LaRe2Si2 (Imma): calculated and measured properties

Density: calculated: r²SCAN 10.17 g/cm³; GGA-PBE 10.11 g/cm³ | expt.: 10.42 g/cm³ (single crystal, X-ray density, X-ray diffraction)
Volume: calculated: GGA-PBE 18.65 Å³/atom; r²SCAN 18.53 Å³/atom | expt.: 18.08 Å³/atom (diffraction)